{"formula": "InGa2Al3As6", "sg": "P31m", "xc": "MACE-MPA-0 (machine-learned potential)", "volume [Å³/atom]": 24.5}
{"formula": "ferroelectric LiNbO3", "sg": "R3c", "case": "-1.5% uniaxial strain along [11-20]", "xc": "PET-OMAD-S (machine-learned potential)", "volume [Å³/atom]": 10.4, "experiment": "unstrained LiNbO3 (R3c): volume = 10.55 Å³/atom (diffraction)"}
{"formula": "ZrO2", "sg": "P42/nmc", "xc": "DFT (LDA)", "volume [Å³/atom]": 10.8, "experiment": "volume = 11.16 Å³/atom (diffraction)"}
{"formula": "MnP-type PtSi", "case": "+3% (100) biaxial strain", "xc": "DFT-PBEsol", "volume [Å³/atom]": 15.4, "experiment": "unstrained PtSi (Pnma): volume = 14.95 Å³/atom (diffraction)"}
{"formula": "NaGaSSe", "sg": "P-6m2", "xc": "PBE+D3(BJ)", "volume [Å³/atom]": 24.7}
{"formula": "BaMo2As2", "sg": "#139", "xc": "SevenNet-l3i5 (machine-learned potential)", "volume [Å³/atom]": 23.1}
{"formula": "MgCo6Ge3Si3", "sg": "#187", "case": "external pressure of 3 GPa", "xc": "MACE-MPA-0 (machine-learned potential)", "volume [Å³/atom]": 12.4}
{"formula": "AuIn2", "sg": "#139", "xc": "DFT-PBE", "volume [Å³/atom]": 23.8, "experiment": "AuIn2 (Fm-3m): volume = 22.91 Å³/atom (diffraction)"}
{"formula": "CsCl-type TiZn", "xc": "DFT-r2SCAN", "volume [Å³/atom]": 15.2}
{"formula": "NbWMo2Te8", "sg": "#187", "xc": "rVV10", "volume [Å³/atom]": 26.9}
{"formula": "HfSiO4", "sg": "I-4m2", "xc": "DFT-PBEsol", "volume [Å³/atom]": 11.2, "experiment": "HfSiO4 (I41/amd): volume = 10.73 Å³/atom (diffraction)"}
{"formula": "simple cubic Bi", "xc": "DFT (LDA)", "volume [Å³/atom]": 32.5, "experiment": "Bi (R-3m): volume = 34.99 Å³/atom (4 K, diffraction)"}
{"formula": "vacancy-ordered double perovskite K2PtI6", "sg": "#225", "xc": "DFT-PBEsol", "volume [Å³/atom]": 37.6, "experiment": "K2PtI6 (P4/mnc): volume = 37.90 Å³/atom (diffraction)"}
{"formula": "Pt2Si", "sg": "P63/mmc", "case": "at 4 GPa", "xc": "PET-OMat-S (machine-learned potential)", "volume [Å³/atom]": 14.9, "experiment": "Pt2Si (I4/mmm) at ambient pressure: volume = 15.49 Å³/atom (diffraction)"}
{"formula": "KCrSSe", "sg": "#160", "xc": "DFT-PBE", "volume [Å³/atom]": 22.2}
{"formula": "TiCoIrAl", "sg": "#47", "case": "+2% (010) biaxial strain", "xc": "SevenNet-l3i5 (machine-learned potential)", "volume [Å³/atom]": 13.7}
{"formula": "Rb3Bi", "sg": "Fm-3m", "case": "at 2 GPa", "xc": "DFT (LDA)", "volume [Å³/atom]": 36.7}
{"formula": "hexagonal close-packed Mg", "xc": "EAM (force field)", "volume [Å³/atom]": 22.8, "experiment": "volume = 23.24 Å³/atom (diffraction)"}
{"formula": "MnCoPdNi", "sg": "#25", "xc": "DFT-PBEsol", "volume [Å³/atom]": 12.2}
{"formula": "Hf3ZrO8", "sg": "#25", "case": "-2.4% (100) biaxial strain", "xc": "MACE-MPA-0 (machine-learned potential)", "volume [Å³/atom]": 11.1}
{"formula": "RuPdGe2", "sg": "Pmn21", "case": "-1.5% biaxial strain in the (100) plane", "xc": "DFT-PBE", "volume [Å³/atom]": 15.5}
{"formula": "NaBiPb2O6", "sg": "P4mm", "xc": "SevenNet-0 (machine-learned potential)", "volume [Å³/atom]": 16.6}
{"formula": "AlIn3P4", "sg": "#215", "xc": "DFT-PBE", "volume [Å³/atom]": 24.9}
{"formula": "In2Ga", "sg": "#189", "xc": "rSCAN", "volume [Å³/atom]": 23.8}